{"formula": "tetragonal CsAuBr3 perovskite", "sg": "#139", "case": "geometry: r2SCAN-rVV10", "xc": "B3LYP", "calculated lowest direct bandgap [eV]": 1.10, "lab value": "optical gap = 1.6 eV (distorted perovskite, optical reflectivity)"}
{"formula": "rutile SnO2", "xc": "HSE06", "remark": "the highest of several in any direction", "νLO(Γ) [cm^-1]": 754}
{"formula": "hexagonal CdSe", "case": "geometry: r2SCAN-rVV10", "xc": "r2SCANh", "calculated band gap [eV]": 1.66, "lab value": "band gap = 1.7 eV (hexagonal)"}
{"formula": "EuBiW2O9", "sg": "#62", "xc": "LDA", "magnetic moment [μ_B/atom]": 0.46}
{"formula": "orthorhombic Sb2Se3", "case": "geometry: r2SCAN-rVV10", "xc": "evGW0", "calculated band gap [eV]": 1.49, "lab value": "band gap = 1.2 eV (orthorhombic, 0 K, approximate)"}
{"formula": "NaB3O5", "sg": "#14", "xc": "HSE06", "cell parameter a [Å]": 9.105, "cell length b [Å]": 11.045, "unit-cell edge length c [Å]": 12.102, "β angle [°]": 90.99}
{"formula": "CaCu5-type LaNi5", "xc": "r²SCAN", "bulk elastic modulus [GPa]": 147, "lab value": "bulk modulus = 137.4 GPa (ultrasound)"}
{"formula": "MnGeP2 chalcopyrite", "case": "geometry: r2SCAN", "xc": "B3LYP", "calculated lowest direct bandgap [eV]": 2.60}